DFT results

Formula, Space group, System, Theory, Remark, top zone-centre optical mode [1/cm], experiment
ordered GaP0.5Sb0.5, No. 156, -, MACE-MPA-0 (machine-learned potential), without LO-TO splitting, 329, -
rutile SnO2, P42/mnm, -, PET-OMAD-S+D3(BJ) (machine-learned potential), without LO-TO splitting, 740, "highest zone-centre phonon 776 cm⁻¹ (rutile, B2g Raman)"
Al2GaNP2, No. 44, -, PET-OMAD-S (machine-learned potential), without LO-TO splitting, 683, -
AlN, No. 194, -, PET-MAD-S 1.6 (machine-learned potential), without LO-TO splitting, 780, "AlN (F-43m): highest zone-centre phonon 646 cm⁻¹ (film, infrared spectroscopic ellipsometry)"
AuLi2Pd, No. 225, -, PET-MAD-S 1.6 (machine-learned potential), without LO-TO splitting, 421, -
GeHfO6Zn2, No. 146, -, SevenNet-l3i5 (machine-learned potential), without LO-TO splitting, 709, -
Ba3O9Pb2Ta, No. 123, -, SevenNet-l3i5 (machine-learned potential), without LO-TO splitting, 690, -
B1 NZr, -, +1.5% uniaxial strain along [001], PET-OMAD-S (machine-learned potential), without LO-TO splitting, 501, -